First-principles data

Ti2Ga in P-62m, hexagonal | HSE06 | mean density of states in a window of roughly ±0.2 eV centred on EF 0.424 states/eV per atom
NaMgP in R-3m | PBEsol+D3(BJ) | calculated Eg^dir 1.577 eV
KNaN2Cl in C2/m, monoclinic | vdW-DF3-opt2 | heat of formation -0.91 eV per atom
TaAlSi in Fdd2, orthorhombic | HSE12s+SOC | calculated energy gap 0.00 eV
Mn3CoSn8 in P422, tetragonal | HSE06 | calculated energy gap 0.00 eV
CaCdHf2O6 in Imm2 | r2SCAN | average volume per atom 12.7 A^3/atom
ordered In2Se2.5S0.5 in Cm, monoclinic | HSE06+D3(BJ) | average volume per atom 24.2 A^3/atom
chalcopyrite MgSiP2 in I-42d, -2% uniaxial strain along [110] | r2SCAN | average volume per atom 20.7 A^3/atom [experimental value: unstrained MgSiP2 (I-42d): volume = 20.65 Å³/atom (diffraction)]
La2AgAuIn2Ga4 in C2, monoclinic, -0.8% biaxial strain in the (001) plane | r2SCAN | lowest optical phonon frequency at Γ (imaginary shown as negative) 45.53 cm-1
TaPdTe3S in Cm, monoclinic, on the lattice of PtPdTe3S | r2SCAN+D3(BJ) | mean density of states in a window of roughly ±0.2 eV centred on EF 0.563 states/eV per atom
FrAlS2 in C2/c | HSE06 | calculated Eg^dir 4.179 eV
FeGa2Se4 in P-42m, tetragonal | r2SCAN+SOC (remark: not the ground state) | largest local magnetic moment (spin contribution) 3.404 μB | maximum absolute local orbital moment 0.072 μB